With DFT-PBE, we obtain for Rb2Li2TeSe3 [P3m1] (at 0.5 GPa) a lattice constant a of 5.026 Å, a lattice constant c of 11.62 Å, a density of 3.588 g/cm³, a mean distance to the nearest neighbour of 2.893 Å and a mean distance from the Rb site to its 6 nearest neighbours of 3.325 Å. Calculations on monoclinic ordered Co2Hf0.5Zr0.5Si2 [C2/m, monoclinic] (+2% uniaxial strain parallel to [100]) with DFT-PBEsol yield a lattice constant a of 10.45 Å, a lattice constant b of 3.677 Å, a lattice constant c of 7.379 Å, a density of 7.785 g/cm³, a mean distance to the nearest neighbour of 2.343 Å and a shortest distance from Co to its first shell of neighbours of 2.214 Å. With r²SCAN+rVV10, we obtain for rhombohedral Ge2SiC [R3m, rhombohedral] a lattice constant a of 3.148 Å, a lattice constant c of 27.49 Å, a density of 3.913 g/cm³ and a mean distance to the nearest neighbour of 2.255 Å. Experiment gives SrBiS2F (P4/nmm) a = 4.084, c = 13.798 Å (tetragonal LaOBiS2-type, powder XRD). With PBE+D3(BJ), we obtain for tetragonal SrBiS2F [P4/nmm, tetragonal] a lattice constant a of 4.022 Å, a lattice constant c of 13.93 Å, a density of 5.598 g/cm³ and a mean distance to the nearest neighbour of 2.564 Å.